Calculated properties

Ca1 Cu3 O4 in Pm-3n; r²SCANh; calculated smallest direct band-gap energy E<sub>g</sub>,dir: 2.00 eV; density ρ: 5.77 g/cm^3; signed distance to the hull of all other phases (positive above): -8 meV atom⁻¹
Mg2 Mo1 O12 Re2 in Pbcn, NM calculation; r2SCAN; calculated smallest direct band-gap energy E<sub>g</sub>,dir: 3.49 eV
H2 Zn1 in Cmce; HSE06; calculated smallest direct band-gap energy E<sub>g</sub>,dir: 3.44 eV
Cd2Ni3O8 in C2/m; r²SCAN+U; calculated smallest direct band-gap energy E<sub>g</sub>,dir: 1.01 eV
Ge1 Nb1 O6 Sb1 in P3; HSE06; calculated smallest direct band-gap energy E<sub>g</sub>,dir: 3.25 eV
ordered Hf<sub>0.5</sub>Zr<sub>0.5</sub>O<sub>2</sub> in P2/c; HSE06; calculated smallest direct band-gap energy E<sub>g</sub>,dir: 6.13 eV; calculated band-gap energy (incl. SOC): 6.12 eV
Bi1 Ni1 O21 Pb6 Si6 Tl1 in R-3; HSE06; calculated smallest direct band-gap energy E<sub>g</sub>,dir: 3.66 eV
K2 Te2 in Pbam; HSE06; calculated smallest direct band-gap energy E<sub>g</sub>,dir: 1.01 eV; calculated band-gap energy (incl. SOC): 0.92 eV
Ga1 Lu1 O3 in R-3; HSE06; calculated smallest direct band-gap energy E<sub>g</sub>,dir: 5.78 eV; calculated band-gap energy (incl. SOC): 5.61 eV
Au1 K1 in Cmcm; r2SCAN; calculated smallest direct band-gap energy E<sub>g</sub>,dir: 0.38 eV
As3 Br1 Pr2 Sr2 in R-3m; HSE06 (remark: 4f levels left out); calculated smallest direct band-gap energy E<sub>g</sub>,dir: 1.06 eV
Cl6 Sn1 Ti1 in R-3; HSE06; calculated smallest direct band-gap energy E<sub>g</sub>,dir: 2.04 eV
Li2 O3 Pt1 in Fddd; r2SCAN; calculated smallest direct band-gap energy E<sub>g</sub>,dir: 2.49 eV; vs expt.: Li2 O3 Pt1 (C2/m): band gap 2.3 eV (UV-visible reflectance)
spinel MgGa<sub>2</sub>O<sub>4</sub>; HSE06; calculated smallest direct band-gap energy E<sub>g</sub>,dir: 5.14 eV; calculated band-gap energy (incl. SOC): 5.13 eV
Br3 Li6 Se4 V1 in R3; HSE06; calculated smallest direct band-gap energy E<sub>g</sub>,dir: 2.65 eV
Lu2SiPO6N in Cm; HSE06; calculated smallest direct band-gap energy E<sub>g</sub>,dir: 5.84 eV; calculated band-gap energy (incl. SOC): 5.60 eV; density ρ: 6.40 g/cm^3; signed distance to the hull of all other phases (positive above): 48 meV atom⁻¹